{"compound": "Mn2SeSO8", "space_group": "Amm2", "system": "spins ferromagnetic", "method": "r²SCAN", "largest local spin magnetic moment μ_spin [μB]": 4.579}
{"compound": "W2O3S3", "space_group": "Cmm2", "system": "-1% uniaxial strain along [010]", "method": "PBE+D3(BJ)", "longest W–X distance (X = first-shell neighbor) [Å]": 2.347, "mean transverse strain ε_trans [%]": 1.317}
{"compound": "ordered Mg0.5Zn0.5ZrO3", "space_group": "Cm", "method": "rSCAN", "remark": "doubtful: it includes the strain energy of another functional's geometry", "heat of formation [eV/atom]": -3.10}
{"compound": "ordered In0.5Al0.5P", "space_group": "P-4m2", "system": "+0.5% biaxial strain in the (001) plane", "method": "GGA-PBE", "remark": "without LO-TO splitting", "highest optical phonon frequency at Γ [1/cm]": 395}
{"compound": "InF3", "space_group": "R-3c", "method": "GGA-PBE", "remark": "without LO-TO splitting", "highest optical phonon frequency at Γ [1/cm]": 569}
{"compound": "Ni2InBi", "space_group": "P4mm", "system": "at 8 GPa", "method": "GGA-PBE", "density of states N(E) averaged over approximately EF ± 0.2 eV [states/eV per atom]": 0.424, "average Fermi velocity [10⁵ m/s]": 5.159}
{"compound": "antifluorite Li2S", "space_group": "Fm-3m", "system": "-2% biaxial strain in the (001) plane", "method": "GW (G0W0@PBE)", "calculated band-gap energy [eV]": 4.89}
{"compound": "BaTaO3", "space_group": "Pm-3m", "method": "GGA-PBE", "polycrystalline longitudinal sound velocity [km s⁻¹]": 5.925, "transverse elastic wave velocity in the polycrystal [km s⁻¹]": 3.326, "Debye temperature ΘD from the average sound velocity [K]": 457.9}
{"compound": "ordered Sn0.375Ge0.625", "space_group": "Pm", "method": "RPBE", "density of states N(E) averaged over approximately EF ± 0.2 eV [states/eV per atom]": 0.137}
{"compound": "ordered GeSe0.5Te0.5", "space_group": "Cm", "system": "+2% biaxial strain in the (010) plane", "method": "DFT-LDA", "atomic volume [Å3/atom]": 23.9}
{"compound": "TaNbN2", "space_group": "Imm2", "method": "MACE-MPA-0+D3(BJ) (machine-learned potential)", "remark": "without LO-TO splitting", "highest optical phonon frequency at Γ [1/cm]": 541}
{"compound": "Ru2Si", "space_group": "Pnma", "method": "GGA-PBEsol", "density of states N(E) averaged over approximately EF ± 0.4 eV [states/eV per atom]": 0.781}
{"compound": "Si2CO6", "space_group": "C2", "system": "-1% biaxial strain in the (001) plane", "method": "PET-OMat-S (machine-learned potential)", "strain energy [meV atom⁻¹]": 1.103, "average in-plane stress (tensile positive) [GPa]": -1.664}
{"compound": "ordered CsSn0.5Ge0.5Br3", "space_group": "P4/m", "system": "+0.8% biaxial strain in the (100) plane", "method": "SevenNet-l3i5 (machine-learned potential)", "atomic volume [Å3/atom]": 38.3}
{"compound": "ordered Cd0.5Zn0.5Se0.5Te0.5", "space_group": "Pmm2", "system": "-1% biaxial strain in the (001) plane", "method": "DFT-LDA", "remark": "without LO-TO splitting", "highest optical phonon frequency at Γ [1/cm]": 195}
{"compound": "Pt6FeNi7", "space_group": "P4/mmm", "method": "PET-OMat-S (machine-learned potential)", "heat of formation [eV/atom]": -0.04}
{"compound": "B2 CoTi", "space_group": "Pm-3m", "method": "MACE-MPA-0 (machine-learned potential)", "G_VRH [GPa]": 41.60, "polycrystalline Young's modulus (Hill) [GPa]": 115.0, "elastic tensor component C11 [GPa]": 199.3, "elastic tensor component C12 [GPa]": 144.3, "elastic tensor component C44 [GPa]": 54.88, "polycrystalline Poisson's ratio ν (Hill average)": 0.382, "experimental value": "shear modulus 54 GPa, Young's modulus 143 GPa, C11 203 GPa (rectangular parallelepiped resonance), C12 129 GPa (rectangular parallelepiped resonance), C44 68 GPa (rectangular parallelepiped resonance)"}
{"compound": "Pb2In2Se5", "space_group": "P-3m1", "method": "DFT-LDA", "heat of formation [eV/atom]": -0.48}
{"compound": "CdCoC2S6", "space_group": "R-3", "method": "PET-OMat-S (machine-learned potential)", "heat of formation [eV/atom]": 0.09}
{"compound": "CdMnS2", "space_group": "Cm", "system": "-1.2% uniaxial strain along [100]", "method": "GGA-PBE", "largest local spin magnetic moment μ_spin [μB]": 4.179, "strain energy [meV atom⁻¹]": 0.549, "uniaxial tensile stress (negative in compression) [GPa]": -0.572}
{"compound": "TiNbN2", "space_group": "C2/m", "system": "+1.5% uniaxial strain along [010]", "method": "GGA-PBEsol", "a-axis length [Å]": 9.987, "unit cell dimension b [Å]": 3.078, "unit-cell parameter c [Å]": 5.276, "crystal density [g/cm3]": 7.025, "average distance from each atom to its closest neighbor [Å]": 2.116, "minimum distance from N to its nearest neighbors [Å]": 2.071}
{"compound": "SrPd2As2", "space_group": "I4/mmm", "method": "MACE-MPA-0 (machine-learned potential)", "atomic volume [Å3/atom]": 20.3}
{"compound": "gamma-Ge3N4", "space_group": "Fd-3m", "system": "+1% biaxial strain in the (111) plane", "method": "PET-OMat-S (machine-learned potential)", "strain energy [meV atom⁻¹]": 3.296, "average in-plane stress (tensile positive) [GPa]": 5.077}
{"compound": "Zr3TiO8", "space_group": "I-42m", "system": "-1.5% biaxial strain in the (001) plane", "method": "MACE-MPA-0 (machine-learned potential)", "strain energy [meV atom⁻¹]": 7.474, "average in-plane stress (tensile positive) [GPa]": -6.989}
{"compound": "FePtNi2", "space_group": "P3m1", "method": "RPBE", "atomic volume [Å3/atom]": 13.0}
{"compound": "ordered Ge0.9375Si0.0625", "space_group": "Pm", "system": "-4.5% uniaxial strain along [010], other dimensions held", "method": "GGA-PBEsol", "remark": "doubtful", "strain energy [meV atom⁻¹]": 21.04}
{"compound": "YBCO (YBa2Cu3O7)", "system": "-4.5% biaxial strain in the (010) plane", "method": "GGA-PBEsol", "density of states N(E) averaged over approximately EF ± 0.4 eV [states/eV per atom]": 0.345, "average in-plane stress (tensile positive) [GPa]": -11.54}
{"compound": "SrEuTi2O6", "space_group": "Fm-3m", "system": "at 9 GPa", "method": "GGA-PBEsol", "magnetization M [μ_B/atom]": 0.68}
{"compound": "YTaO4", "space_group": "P-4m2", "system": "at 9 GPa", "method": "GW (G0W0@PBE)", "calculated smallest direct gap [eV]": 4.102, "experimental value": "YTaO4 (C2/c) at ambient pressure: band gap 5.0 eV (transmittance)"}
{"compound": "ordered AlP0.4As0.4Sb0.2", "space_group": "R3m", "method": "SevenNet-0 (machine-learned potential)", "bulk modulus [GPa]": 71}
{"compound": "RuNiAl3", "space_group": "I4mm", "system": "at 5 GPa", "method": "GGA-PBE", "volume change [%]": -3.015}
{"compound": "YIr2Si2", "space_group": "I4/mmm", "system": "at 9 GPa", "method": "DFT-LDA", "atomic volume [Å3/atom]": 15.2, "experimental value": "YIr2Si2 (P4/nmm) at ambient pressure: volume 16.12 Å³/atom (293 K, diffraction)"}